First-principles data

Q: What does DFT-r2SCAN give for U3TiSn5 (space group P63/mcm)?
A: The density is 9.92 g/cm³, the energy above competing phases is -26 meV/atom, the cohesive energy is 4.48 eV/atom and the states at Fermi level is 0.95 per eV per atom.

Task: estimate the DFT-r2SCAN result for the SnHfSe (101) surface (space group #129).
Answer: work function 4.7 eV

Task: estimate the DFT-r2SCAN result for Ga2PdBaGe (space group #107).
Answer: density 6.93 g/cm³, energy above competing phases 19 meV/atom, cohesive energy 3.77 eV/atom and states at Fermi level 0.40 per eV per atom

Q: What does DFT-r2SCAN give for Mg2B (space group #164)?
A: The net moment is 0.0 μB/atom.

Task: estimate the DFT-HSE06 result for SnTi2O6 (space group #136).
Answer: energy of formation -2.7 eV/atom

Q: What does DFT-r2SCAN give for Ga5Co6Ge (space group #65)?
A: The shear modulus is 87 GPa and the Young's modulus is 226 GPa.

Q: What does r²SCAN+rVV10 give for Lu2CCl2 (space group R-3m)?
A: The bulk modulus is 46 GPa.

Q: What does DFT-r2SCAN give for the Ga6Mn2Sc3 (011) surface (space group #62)?
A: The surface energy is 1.4 J/m2.

Q: What does r²SCAN+rVV10 give for VSe5 (space group #12)?
A: The largest atomic moment is 1.03 μB, the magnetisation is 0.00 T and the lead of parallel spins over the best other order is -54 meV per magnetic atom.

Q: What does r²SCAN+U+rVV10 give for PtMn3O8 (space group #166)?
A: The energy of formation is -1.5 eV/atom.

Task: estimate the r²SCAN+rVV10 result for InSn3Sb (space group P21/m).
Answer: density 7.04 g/cm³, energy above competing phases 180 meV/atom, cohesive energy 3.07 eV/atom and states at Fermi level 0.44 per eV per atom

Q: What does r²SCAN+rVV10 give for the Nb3Bi2S6 (0001) surface (space group #193)?
A: The surface energy is 0.6 J/m2.

Q: What does r²SCAN+U+rVV10 give for CrInTeO6 (space group #150) (remark: the magnetic order is undecided)?
A: The net moment is 0.1 μB/atom.

Task: estimate the DFT-r2SCAN result for ZrCu6O8 (space group #225).
Answer: net moment 0.0 μB/atom

Q: What does the study of a defect (r²SCAN, against HSE06's band edges, with one trapped carrier's self-interaction removed) give for Pb on Sn's site in Ti7Sn3O20 (space group Cmmm)?
A: The defect's formation energy in mid-gap, under the growth that favours it is 1.30 eV.

Q: What does DFT-r2SCAN give for InBi2O4F (space group #119)?
A: The density is 8.03 g/cm³, the energy above competing phases is 78 meV/atom and the cohesive energy is 4.03 eV/atom.

Task: estimate the r²SCAN+U+rVV10 result for inverse spinel Fe2MgO4 (space group #74).
Answer: largest atomic moment 3.94 μB, magnetisation 0.00 T and lead of parallel spins over the best other order -215.9 meV per magnetic atom
In the lab, Fe2MgO4 (spinel, Fd-3m) shows an ordered moment of 3.89 μB (for Fe, Fe3+ on tetrahedral A site, 14 mol% Mg on A sites, neutron diffraction) and a saturation magnetisation of 0.14 T (293 K).

Task: estimate the DFT-r2SCAN result for the (100) surface of Mn4Al3 (space group C2/m).
Answer: adsorption energy of F by r2SCAN -1.817 eV

Q: What does r²SCAN+U give for neutral V_Te in FeLaTeO6 (space group #149)?
A: The change of the net moment by a vacancy is 0.00 μB.

Q: What does DFT-r2SCAN give for Sn2Pt (space group #58)?
A: The net moment is 0.0 μB/atom.

Q: What does DFT-r2SCAN give for Cd2SeS (space group Pna21)?
A: The density is 5.16 g/cm³, the energy above competing phases is 2 meV/atom and the cohesive energy is 2.69 eV/atom.

Q: What does DFT-r2SCAN give for zinc-blende ZnPo?
A: The volume is 32 Å³/atom.
In experiments on it, the volume is 31.39 Å³/atom (diffraction).

Q: What does DFT-r2SCAN give for Y2BaF8 (space group #12)?
A: The mean surface energy of the equilibrium shape is 0.633 J/m², the share of the equilibrium shape on its main form of face is 27 %, the flatness of the equilibrium shape is 1.07, the elongation of the equilibrium shape is 1.03, the sphericity of the equilibrium shape is 0.91 and the formation energy of a 5 nm particle is -4.360 eV per atom.

Q: What does r²SCAN+rVV10 give for the BiN9 (010) surface (space group #2)?
A: The semilocal electron affinity is 4.59 eV and the semilocal ionisation energy is 7.30 eV.

Task: estimate the DFT (LDA) result for the (10-10) surface of Ti3NbIn2N2 (space group P3m1).
Answer: surface energy 1.8 J/m2

Task: estimate the r²SCAN+rVV10 result for MoTaSr2O6 (space group #87).
Answer: volume 13 Å³/atom

Task: estimate the r²SCAN+rVV10 result for a neutral Cu vacancy in Cu2HgSnTe2S2 (space group C2) (Cu-rich).
Answer: defect formation energy 0.5 eV

Q: What does DFT-r2SCAN give for Fe5GaAl2 (space group I4/mmm)?
A: The largest atomic moment is 2.67 μB, the magnetisation is 0.00 T, the size of the spin polarisation at Fermi level is 0.00 % and the lead of parallel spins over the best other order is -29 meV per magnetic atom.

Task: estimate the DFT-r2SCAN result for Y6N5 (space group #12).
Answer: energy of formation -1.8 eV/atom

Q: What does r²SCAN+rVV10 give for ordered Cd0.2Zn0.8Te (space group #156)?
A: The binding energy of a hydrogen-like donor is 16.1 meV, the orbital radius of a hydrogen-like donor is 44.0 Å and the static permittivity that screens a point charge is 10.1.

Q: What does DFT-r2SCAN give for the ZnHf2N (021) surface (space group #63)?
A: The surface energy is 2.2 J/m2.

Task: estimate the DFT-r2SCAN result for KSrFe4As4 (space group P4/mmm).
Answer: net moment 0.0 μB/atom